formula & symmetry & system & measured & method & remark & result \\
\hline
ordered LuAl$_{0.25}$Ga$_{0.75}$O$_{3}$ & R3 & - & - & MS2 & doubtful: it includes the strain energy of another functional's geometry & E$_{mix}$ (ref. LuAlO$_{3}$ and LuGaO$_{3}$, both R32) -0.792 meV per atom \\
W2MoSi6 & - & (100) film, about 12 Å thick ({112} on the underlying tetragonal axes), with Al for the outermost Si & - & PBEsol & - & D(E) averaged from about 0.2 eV below to about 0.2 eV above E$_{F}$ 0.555 states/eV per atom \\
LaCu2Ge2 & I4/mmm & - & - & r²SCAN & - & D(E) averaged from about 0.2 eV below to about 0.2 eV above E$_{F}$ 0.266 states/eV per atom \\
Ta2Nb2AsP3 & Cm & - & - & PBE & - & E$_{form}$ -0.89 eV atom⁻¹ \\
SiGeO4 & C2221 & - & - & MACE-MPA-0 (machine-learned potential) & - & bulk elastic modulus 17 GPa \\
α-GeSe & Pnma & sheet, 3 layers & GeSe (orthorhombic layered, Pnma): ionisation energy 5.48 eV (XPS) & LDA & - & ionization potential 4.76 eV \\
diamond cubic Si & Fd-3m & (110) surface, 9.7 Å slab, dangling bonds saturated with H & - & LDA & - & ionization potential 4.66 eV \\
NbSeTe & P6$_{3}$mc & 2D slab, 2-layer slab & - & rev-vdW-DF2 & doubtful & electron work function 5.26 eV \\
Ag$_{4}$BC$_{3}$ & P-6m2 & - & - & LAK & doubtful: it includes the strain energy of another functional's geometry & E$_{form}$ 0.73 eV atom⁻¹ \\
CaGaGeH & P3m1 & (11-20) surface, film 8.3 angstroms in thickness & - & revPBE & - & calculated minimum direct band gap 0.816 eV \\
Na$_{3}$Li$_{3}$Cl$_{4}$I$_{2}$ & P2/m & neutral V$_{\mathrm{Cl}}$ (site 2 of 2), 24 atoms per supercell & - & PBEsol & - & total magnetic moment per cell 0.998 μB; largest on-site spin moment 0.027 μB \\
Si$_{2}$CGe & R3m & - & - & PBE+D3(BJ) & doubtful: it includes the strain energy of another functional's geometry & E$_{form}$ 0.31 eV atom⁻¹ \\
ordered Sn$_{0.5}$Ge$_{0.5}$S$_{0.5}$Se$_{1.5}$ & Cm & - & - & PET-OMAD-S+D3(BJ) (machine-learned potential) & - & E$_{form}$ -0.32 eV atom⁻¹ \\
In$_{3}$PSb$_{2}$ & Imm2 & - & - & PET-OMat-S (machine-learned potential) & - & bulk elastic modulus 43 GPa \\
ThIr2Si2 & P4/nmm & neutral Ir vacancy (4-fold site), 30-atom cell & - & r²SCAN & - & D(E) averaged from about 0.4 eV below to about 0.4 eV above E$_{F}$ 0.484 states/eV per atom \\
Pb$_{4}$SnSeTe$_{4}$ & R3m & - & - & LDA & - & calculated bandgap 0.38 eV \\
NiAgIn3 & P3m1 & - & - & PET-OMat-S (machine-learned potential) & without LO-TO splitting & top zone-centre optical mode 189 cm⁻¹ \\
trigonal Ge3SSeTe (11-20) & P3m1 & 6.0 Å thick film & - & LDA & doubtful: it includes the strain energy of another functional's geometry & surface energy σ 0.56 J/m² \\
Ca$_{2}$SbCl & P3m1 & (11-20) surface, film 6.9 angstroms in thickness & - & PBEsol & - & EA 2.87 eV \\
hexagonal Nb2MoCN2 (11-20) & P-6m2 & 5.9 Å thick film & - & PBE & - & average nearest-neighbor distance 2.096 angstrom; film thickness (nucleus to nucleus) 4.337 angstrom; separation of the closest pair of atoms 2.005 angstrom \\
Ga$_{2}$NP & P3m1 & - & - & PW91 & - & D(E) averaged from about 0.2 eV below to about 0.2 eV above E$_{F}$ 0.077 states/eV per atom \\
Y$_{3}$Ag$_{3}$Pb$_{2}$Si & P-62m & - & - & r²SCAN & doubtful: it includes the strain energy of another functional's geometry & E$_{mix}$ (ref. YAgPb and YAgSi, both P-62m) 37.69 meV per atom \\
Ti2NbN3 & P-3m1 & (10-10) surface, 10.4 Å film & - & PBEsol & - & surface energy σ 2.79 J/m² \\
ordered Sc$_{0.5}$In$_{0.25}$Al$_{0.25}$N & Pmm2 & neutral V$_{\mathrm{In}}$, 32-atom simulation cell, with respect to the elemental phases & - & vdW-DF2 & doubtful: it includes the strain energy of another functional's geometry & defect formation enthalpy ΔH$_{f}$ 2.22 eV \\